Calculations on hexagonal NiCo$_{3}$Mo$_{2}$ [#187] with PET-OMat-S (machine-learned potential) (remark: without LO-TO splitting) yield a highest optical phonon frequency at Γ of 267 cm-1.
With r2SCAN+SOC, we obtain for triclinic Zr$_{3}$Hf$_{3}$C [#1] an electronic DOS in a window of about ±0.4 eV centered on the Fermi energy of 0.799 states/eV per atom and a formation energy referenced to the P$\bar{3}$1m phases of Hf$_{6}$C and Zr$_{6}$C of 1.739 meV atom⁻¹.
Calculations on AgGaGeSe4 [I-4] (+1.2% uniaxial strain along [100]) with PBEsol yield a theoretical lowest direct bandgap of 1.035 eV. Experiment gives unstrained Ag0.5Ga0.5Ge0.5Se2 (alloy, I-42d) a band gap of 1.85 eV (optical absorption).
With HSE06, we obtain for trigonal Mg$_{2}$GeO$_{4}$ [#164] a theoretical E$_{g}$ of 5.42 eV. In experiments on Mg2GeO4 (spinel, Fd-3m), the optical gap is 5.1 eV (film, spectroscopic ellipsometry).